Task: estimate the PBE result for TiNi4As2 [P42/mnm] (+1.5% uniaxial strain along [110]).
Answer: average volume per atom 13.2 Å^3/atom

Q: What does MACE-MPA-0+D3(BJ) (machine-learned potential) give for cubic HgO4S [F-43m]?
A: The average volume per atom is 26.0 Å^3/atom.
Experimentally, HgO4S (Pmn21) has a volume of 12.65 Å³/atom (diffraction).

Task: estimate the MACE-MPA-0+D3(BJ) (machine-learned potential) result for InGaTe2 [P-6m2].
Answer: average volume per atom 32.3 Å^3/atom

Task: estimate the PBEsol result for In2GaAlO6 [R3].
Answer: average volume per atom 10.6 Å^3/atom